- Ga3P2Sb (I-4m2): HSE06 calculated band gap 1.24 eV; vs expt.: Ga3P2Sb (alloy, F-43m): band gap 1.65 eV (film)
- MoRh2Al (P4/mmm): PET-OMAD-S (machine-learned potential) (remark: without LO-TO splitting) highest optical phonon frequency at Γ 341 cm⁻¹
- YLuGa2Te6 (Cm): PET-MAD-S 1.6+D3(BJ) (machine-learned potential) volume 33.2 Å³/atom
- Ba2La4SO7 (R3m), under biaxial strain of +3% in the (0001) plane: PET-OMAD-S+D3(BJ) (machine-learned potential) strain energy per atom 9.035 meV atom⁻¹, average in-plane stress (tensile positive) 2.452 GPa
- Sr2RuH6 (Fm-3m): LDA volume 11.4 Å³/atom; vs expt.: volume 12.19 Å³/atom (diffraction)
- Ti2TaCd (Fm-3m): HSE06 (remark: doubtful: it includes the strain energy of another functional's geometry) formation enthalpy 0.21 eV per atom
- Fr2PI3Br2 (Cm): PBEsol arithmetic mean of the Voigt and Reuss shear moduli 4.71 GPa, Young's modulus E in the Hill approximation 11.94 GPa, maximum zone-centre vibrational frequency of the computational cell 356.8 cm⁻¹, Fr2PBr5–Fr2PI5 mixing energy (I4mm endmembers as reference) 7.922 meV atom⁻¹, Voigt-Reuss-Hill Poisson ratio ν_VRH 0.266, polycrystalline P-wave velocity 1.759 km s⁻¹
- ordered Mg0.4Cd0.2Zn0.4O (R3m): r2SCAN volume 12.6 Å³/atom
- ordered Mg0.2Hg0.4Zn0.4S (Imm2): r2SCAN calculated band gap 1.10 eV
- Be4SO7 (F-43m): B1WC calculated lowest direct bandgap 2.377 eV
- PbAgBi (P63mc), on the lattice of CdAgBi: r2SCAN (remark: without LO-TO splitting) highest optical phonon frequency at Γ 142 cm⁻¹
- SeOF2 (P2_1/m), under 2 GPa: r²SCAN+D3(BJ) calculated band gap 4.16 eV